Computed values

Tl₂AgAl₃Si₃O₁₂ (space group P3, no. 143)
functional: DD-RSH-CAM with spin-orbit coupling
calculated VBM–CBM gap: 5.80 eV

ZrWO5 (space group P-1)
functional: r2SCANh
mean atomic volume: 12.2 Å³/atom

NdBi₂(021) (space group Cmcm, no. 63)
functional: r2SCAN+rVV10
γ_surf: 0.59 J/m²

Sn₄O₇ (space group P2₁/c, no. 14)
functional: r2SCAN
mean atomic volume: 13.5 Å³/atom

SrCuZnAl₃ (space group P6̄m2, no. 187)
functional: phonons alone in r2SCAN, at 300 K
electron λ_mfp (300 K, r2SCAN): 15.4 nm

Li₂HgSiSe₄ (space group I4̄2m, no. 121)
functional: HSE06
calculated smallest direct gap: 2.33 eV

InPCl₈ (space group I4̄, no. 82), gap: G0W0
functional: the Bethe-Salpeter equation (on r2SCAN's bands, from G0W0's gap)
calculated energy of the lowest optically active exciton (with Eg from G0W0): 5.67 eV

Mn₅Ni (space group Amm2, no. 38)
functional: r2SCAN
bulk modulus B: 95 GPa

AgNi₂TeO₆ (space group P1, no. 1)
functional: r2SCAN+U
magnetization M: 0.10 μB/atom

LaTaO₄ (space group Pbca, no. 61)
functional: r2SCANh
remark: without LO-TO splitting
highest Γ-point phonon frequency: 928 1/cm
expt.: LaTaO4 (P21/c): highest zone-centre phonon = 832 cm⁻¹ (polycrystal, 97.5% dense, infrared reflectivity fit)

NdNi₂Sb₂ (space group I4/mmm, no. 139)
functional: r2SCAN
plasma frequency anisotropy ωp,mid/ωp,max along the principal axes: 0.87
fraction of incident solar radiation absorbed by a flat surface: 46 %
visible light transmission (VLT) at 10 nm film thickness: 31 %
−Re(ε)/Im(ε) at a wavelength of 633 nm: 0.02
reflectivity at 633 nm: 52 %
reflectivity difference ΔR between polarisations at λ = 633 nm: 4 points

V2O5 (space group P4)
functional: DD-r2SCANH
calculated VBM–CBM gap: 3.01 eV
expt.: V2O5 (orthorhombic layered (Pmmn)): optical gap = 2.3 eV (single crystal, 300 K, transmission EELS)

Zn₄NiS₅ (space group C2, no. 5)
functional: r2SCAN
ρ_calc: 4.15 g/cm^3
formation energy ΔEcp relative to the most competing phases: 46 meV per atom
energy of cohesion: 3.37 eV/atom

Pd₃Au₂Cd (space group Cmmm, no. 65), pair: Au Cd
functional: PET-MAD, in a cluster expansion on structures that the potential relaxed and DFT didn't
cluster-expansion antisite content at 1000 K based on a machine-learning force field: 66.7 %
ordering energy ΔE_ord (CE trained on ML potential energies): 7 meV per atom

CsCdBr₂Cl (space group P4/mmm, no. 123)
functional: r2SCAN
calculated smallest direct gap: 2.11 eV

Tm₃S₄(102) (space group Pmmm, no. 47)
functional: r2SCAN+rVV10
γ_surf: 0.96 J/m²

PbRe₄O₁₂ (space group Im3̄m, no. 229)
functional: r2SCAN
E_f: -1.67 eV/atom

ordered SiSb₀.₅As₁.₅ (space group Pbam, no. 55)
functional: Meep, on r2SCAN+rVV10 with the gap of HSE06
wire-grid polarizer extinction ratio at 365 nm: 39.5 dB
optical transmission through the wire-grid polarizer (WGP) at 365 nm: 55 %

BaAlGe (space group P6₃/mmc, no. 194)
functional: isotropic Eliashberg theory in PBEsol
Tc (isotropic Migdal–Eliashberg): 6.3 K
expt.: BaAlGe (P-6m2): superconducting temperature = 6.3 K (by magnetic susceptibility, on a pressed powder)

LiGa2Al (space group P4/mmm), (100) surface
functional: r2SCAN
work function Φ: 3.89 eV

TiNbAl2 (space group P4/mmm), spin-orbit: if heavy
functional: r2SCAN
logarithmic moment ω_log of the Eliashberg spectral function at the r2SCAN level, after any spin-orbit correction: 16.3 meV
defect-free London length λL calculated with r2SCAN, including the spin-orbit correction if any: 46 nm
clean-limit coherence length (r2SCAN, with any SOC correction): 448 nm
r2SCAN Fermi-surface spread of the superconducting gap Δk, including any spin-orbit correction: 175 %
λep⟨(ħω)²⟩ in r²SCAN, including any correction for spin–orbit coupling: 246 meV²
pair-breaking current density in the absence of defects: 11 MA/cm²

BaAu₂SnS₄ (space group I222, no. 23)
functional: strained cells' levels (r2SCAN, without spin-orbit coupling)
hole deformation potential: 3.4 eV

ordered GeSe₀.₅S₀.₅ (space group Pmc2₁, no. 26), temperature: 900, bands: hse06, carriers: electrons, doping: 19
functional: strained cells' levels (r2SCAN, without spin-orbit coupling)
electron deformation potential: 2.4 eV

Si31C33 (space group P3m1)
functional: r2SCAN
remark: without LO-TO splitting
highest Γ-point phonon frequency: 976 1/cm

AgInS2 (space group Pna21)
functional: r2SCAN
magnetization M: 0.00 μB/atom

LiMg₂NTe (space group P4/mmm, no. 123)
functional: r2SCAN
shear modulus: 58 GPa
modulus of elasticity in tension: 138 GPa

LiAgIn₂Te₄ (space group I4̄, no. 82)
functional: r2SCAN+rVV10
mean atomic volume: 33.0 Å³/atom

HgZnSn2P4 (space group I-42m), temperature: 600, bands: hse06, carriers: holes, doping: 19
functional: phonons at Γ and the response to a field (r2SCAN+rVV10)
static permittivity entered in the AMSET transport calculation: 15.8
effective PO phonon energy ħω_PO: 30 meV

TiRe2Al (space group Fm-3m)
functional: r2SCAN
magnetization M: 0.00 μB/atom

güggenite (Cu₂MgO₃)
functional: HSE06
highest Γ-point phonon frequency without LO–TO splitting (HSE06): 617 1/cm
IR intensity of the strongest mode (HSE06): 1221 km/mol per formula unit
volume-normalised total infrared band strength at the HSE06 level: 55.30 km/mol per Å³
HSE06 IR intensity ratio I_max/ΣI: 37 %
strongest IR-active phonon frequency from the HSE06 hybrid functional: 463 1/cm

half-Heusler ZrRuTe, temperature: 900, carriers: holes, doping: 19
functional: r2SCAN's bands with HSE06's correction to the gap (with spin-orbit coupling)
calculated Eg (with SOC): 1.75 eV

GeSbSe (space group Pnna, no. 52)
functional: HSE06+D3
mean atomic volume: 27.8 Å³/atom